Calculated properties

HfWO₅ (I4mm, #107), lattice fixed to that of TiWO₅; PBE; computed band gap 1.55 eV
TaWCSi (R3m), +2% biaxial strain in the (0001) plane; LDA; computed band gap 0.00 eV
LaMnZn₂ (P4/mmm, #123), uniaxial ε_[100] = -3%, ε_⊥ = 0; PBE; computed band gap 0.00 eV
Ga₃P₂As (Cm, #8), atomic ordering with Imm2 symmetry; PBE; computed band gap 0.97 eV
PbAsO₃ (Fm-3m, #225), P = 2 GPa; PBEsol; computed band gap 0.53 eV
NbWS4, sheet, on the lattice of NbWSe4; PBE+SOC; computed band gap 0.00 eV
orthorhombic strontium zirconium trioxide (Pnma, #62); HSE06@PBE; computed band gap 5.72 eV
Ga₂AsCl (Pmn2₁, #31); LAK; computed band gap 0.19 eV
HfReS2Se2 (P3m1); rev-vdW-DF2; computed band gap 0.00 eV
2H-carborundum, +0.75% (0001) biaxial strain; LDA; computed band gap 2.22 eV; vs expt.: unstrained SiC (2H, P63mc): band gap = 3.2 eV
Mg₅ZnO₆ (C2/m, #12), -3.6% strain applied along the [100] axis; HSE06@PBE; computed band gap 5.58 eV
AuSe₂NbO₇ (Cmcm, #63), lattice fixed to that of AgSe₂NbO₇; SCAN; computed band gap 0.85 eV
wurtzite lithium bromide (P6₃mc, #186); GW (G₀W₀@PBE); computed band gap 7.49 eV; vs expt.: LiBr (Fm-3m): optical gap = 7.2 eV (lowest absorption peak)
Ni3P (P63/mmc), on the lattice of Ni3As; PBEsol; computed band gap 0.00 eV; vs expt.: unstrained Ni3P (I-4): band gap = 0 eV (a metal, no gap)
titanium(II) chloride (P-3m1, #164), P = 0.5 GPa; HSE06; computed band gap 0.00 eV
Mo2SSe3, sheet, +2% uniaxial strain along a shortest lattice vector; HSE06; computed band gap 1.91 eV
ZrSi₅N₈ (Pm, #6), -2.4% (100) biaxial strain; PBE; computed band gap 2.52 eV
CuMnP (P4/nmm, #129), -1.2% strain applied along the [100] axis; PBE; computed band gap 0.00 eV
rutile germanium(IV) oxide (P4₂/mnm, #136), +1% strain applied along the [001] axis; GW (G₀W₀@PBE); computed band gap 3.17 eV; vs expt.: unstrained GeO2 (rutile, P42/mnm): band gap = 4.6 eV
Cd₃ZnSe₄ (Cm, #8); PBEsol; computed band gap 0.59 eV
GaAl2P2Sb (Imm2), on the lattice of GaAl2P2As; HSE06@PBE; computed band gap 1.45 eV
Ga₂Al₂P₃As (Cm, #8), uniaxial ε_[001] = +1.5%, ε_⊥ = 0; HSE06@PBE; computed band gap 1.83 eV
bismuth oxyselenide (I4/mmm, #139), -1.5% strain applied along the [001] axis; HSEsol; computed band gap 0.95 eV
ScCu3Se3 (R-3), at 15 GPa; WC; computed band gap 0.62 eV
Na6SbAsO8 (P23); PBEsol; computed band gap 2.61 eV
CdZnS₂ (P3m1, #156); LDA; computed band gap 1.22 eV
Nb₃MoCrN₅ (P3m1, #156), P = 9 GPa; r2SCAN; computed band gap 0.00 eV
Hg₂Cd₂S₃Se (P3m1, #156), -0.5% (11-20) biaxial strain; B3PW91; computed band gap 0.85 eV
ZrPCl (P3m1, #156), -0.8% (0001) biaxial strain; GLLB-SC; computed band gap 2.93 eV
VTaO₂Se₂ (Cmmm, #65); HSE06; computed band gap 0.00 eV
CdMg₃S₄ (P4mm, #99); PBEsol; computed band gap 0.52 eV
germanium(II) selenide, nanosheet, in-plane ε_xx = ε_yy = -1.5%; GLLB-SC; computed band gap 1.14 eV